crystal	space group	case	functional	result	expt.
Li3TaO4	Pmma	-	PET-OMat-S (machine-learned potential)	configurational energy (Pmn21 ordering taken as zero) 148.1 meV atom⁻¹	-
tetragonal Mg4Ag4Bi3Sb	I4mm	-	rMS-RPBEl	volume per atom 23 Å^3/atom	-
monoclinic K2PuCl6	C2/m	-	DFT-PBEsol	a 12.62 Å; cell parameter along the b axis 7.158 Å; c-axis length 7.363 Å; volumetric mass density 3.289 g/cc; average nearest-neighbor distance ⟨dNN⟩ 2.691 Å; angle between the a and c axes of the conventional cell 125.7 °	b = 7.611 Å (powder X-ray diffraction, on the paper's own axes)
tetragonal MnPd3Co3Pt	P4mm	constrained to the MnFe3Co3Pt lattice	optB88-vdW	magnetic moment per atom 1.1 Bohr magnetons per atom	-